Computed values

Compound; Space group; Case; Theory; Remark; Result; experiment
NiAl; -; film, in (11-20) orientation,, about 8 Å thick ({110} on the underlying cubic axes), with Sn for the outermost Al; r²SCAN; -; electron work function 4.57 eV; -
rock-salt AlAs; -; (110) surface plane, 13.0 Å film; rVV10; -; total DOS at the Fermi energy 0.294 states/eV per atom; -
CaAl2Si2; P-3m1; -; AM05; -; density of states N(E) averaged over approximately E_F ± 0.4 eV 0.154 states/eV per atom; -
Pd2PtCo3O6; C2/m; (100) surface plane, 14.7 Å film; GGA-PBE; -; computed band gap 0.00 eV; -
CoCuAl2; Pmn21; (010) surface plane, 9.4 Å film; GGA-PBEsol; -; density of states N(E) averaged over approximately E_F ± 0.2 eV 0.568 states/eV per atom; -
anatase HfO2; -; -; GGA-PBEsol; -; V/N 13.9 Å³ per atom; HfO2 (P21/c): volume = 11.53 Å³/atom (diffraction)
SnGeSTe; R3m; -; HSE06@PBE; -; computed energy of the lowest unoccupied state relative to the highest occupied state 0.175 eV; -
BiSbSeTe2; R3m; two-dimensional crystal, 3 layers; PBE+D3(BJ); -; energy of cleavage 0.45 J/m2; -
Ag2CuIn; P3m1; -; GGA-PBEsol; -; frequency of the lowest Γ-point optical mode (negative values denote imaginary frequencies) 54.80 cm^-1; -
Mo3Re; P4/mmm; Ta_Mo defect (next to 8 Mo), 4.17% Ta; r²SCAN; -; density of states N(E) averaged over approximately E_F ± 0.4 eV 0.751 states/eV per atom; -
PdCdO3; Cc; -; HSE; -; computed band gap 0.00 eV; -
rock-salt AgCl; Fm-3m; (001) surface, 8.4 Å film; GGA-PBE; -; "average distance from each atom to its closest neighbor 2.780 Å; film thickness measured between the outermost atomic centers 5.738 Å; shortest interatomic contact 2.755 Å"; -
rhombohedral ZnIn2S4; -; two-dimensional crystal, 2 layers; PBE+D3(BJ); -; energy of cleavage 0.67 J/m2; -
LiPF6; R-3; neutral Li interstitial, under +3% of biaxial strain in the (0001) plane (on the ordered crystal's own axes), 32-atom cell; MS2; -; "computed largest eigenvalue gap in the neighborhood of the Fermi level 3.991 eV; computed energy of the lowest unoccupied state relative to the highest occupied state 1.260 eV"; -
ordered PdGe0.25Si0.75; Pm; Sb_Si defect (site 2 of 3), under -3% of biaxial strain in the (010) plane (on the ordered crystal's own axes), 16.7% Sb; GGA-PBEsol; -; density of states N(E) averaged over approximately E_F ± 0.4 eV 0.304 states/eV per atom; -
InTiAs2; P3m1; (11-20) surface, 4.2 Å film; GGA-PBE; -; computed band gap 0.00 eV; -
theta-Al2O3; C2/m; (001) surface plane, 10.9 Å film; GGA-PBEsol; doubtful: it includes the strain energy of another functional's geometry; specific surface energy 2.07 J/m2; Al2O3 (phase not stated): mean surface energy = 0.905 J/m² (face)
Ti2HgSn; Pmmm; (110) surface, 4.8 Å film; revPBE; doubtful: it includes the strain energy of another functional's geometry; specific surface energy 0.81 J/m2; -
Na2LiN3C3O3; Cm; -; GGA-PBE; -; "mean high-frequency relative permittivity 2.209; isotropically averaged refractive index n(λ → ∞) 1.486"; -
Ti3Ag; Pm-3m; -; GGA-PBE; doubtful: it includes the strain energy of another functional's geometry; formation enthalpy 0.10 eV/atom; -
PtRu2GaAl2; Cmmm; (100) surface, 6.4 Å film; GGA-PBE; -; electron work function 4.77 eV; -
InGa2AlP3Sb; Pm; -; MACE-MPA-0+D3(BJ) (machine-learned potential); -; formation enthalpy -0.26 eV/atom; -
CdZn4SSe4; Cm; neutral Se_i defect, 30-atom cell, from the pure elements; GGA-PBEsol; -; energy of formation 1.55 eV; -
rock-salt ZrN; Fm-3m; (001) surface, 9.2 Å film; GGA-PBE; -; electron work function 2.19 eV; ZrN (Fm-3m): work function = 3.9 eV